First-principles data

[GGA-PBEsol] tetragonal CHfPTi in P4/mmm, #123: B0 = 180 GPa
[GGA-PBEsol] rutile GeO2, (001) plane strained biaxially by +0.5%: B0 = 219 GPa [experimental value: unstrained GeO2 (rutile, P42/mnm): bulk modulus 265 GPa]
[PET-OMAD-S (machine-learned potential)] cubic Li2PdSb in F-43m, #216: B0 = 71 GPa
[GGA-PBEsol] cubic CN3Zr4 in Pm-3m, #221: B0 = 262 GPa
[GGA-PBEsol] orthorhombic PbSr2 in Pnma, #62: B0 = 23 GPa
[GGA-PBEsol] tetragonal C4Si3Ti in P-4m2, #115, (001) plane strained biaxially by +2%: B0 = 187 GPa
[PET-MAD-S 1.6 (machine-learned potential)] hexagonal N4NbTiZr2 in P-6m2, #187: B0 = 240 GPa
[GGA-PBEsol] NaNCO in R3m: B0 = 27 GPa
[PET-OMAD-S (machine-learned potential)] tetragonal ordered AlP0.25As0.75 in I-42m, #121: B0 = 71 GPa
[GGA-PBEsol] tetragonal OSiZr in P4/nmm, #129: B0 = 186 GPa
[GGA-PBEsol] zinc-blende InP in F-43m: B0 = 67 GPa [experimental value: bulk modulus 71 GPa (cubic)]
[DFT-LDA] rock-salt BaTe in Fm-3m, #225: B0 = 36 GPa [experimental value: bulk modulus 30.5 GPa (rock-salt)]
[r²SCAN] tetragonal CN3Nb4 in P4/mmm, #123: B0 = 319 GPa
[r²SCAN] cubic CaCd in Pm-3m, #221, lattice parameters set to SrCd values: B0 = 15 GPa
[GGA-PBEsol] tetragonal ordered In0.5Ga0.5N in P-4m2, #115: B0 = 159 GPa
[GGA-PBEsol] trigonal AlInN3Sc in P3m1, #156: B0 = 213 GPa
[GGA-PBEsol] tetragonal InN2Ti in P4/mmm, #123, 1/1 SL: B0 = 216 GPa
[GGA-PBEsol] Na2O in Fm-3m: B0 = 49 GPa [experimental value: bulk modulus 55.6 GPa (synchrotron powder X-ray diffraction in a diamond anvil cell)]
[MACE-MPA-0 (machine-learned potential)] hexagonal GeInTi2 in P6_3/mmc, #194: B0 = 97 GPa
[PET-OMAD-S (machine-learned potential)] rhombohedral ordered Sn0.25Si0.75 in R3m, #160: B0 = 70 GPa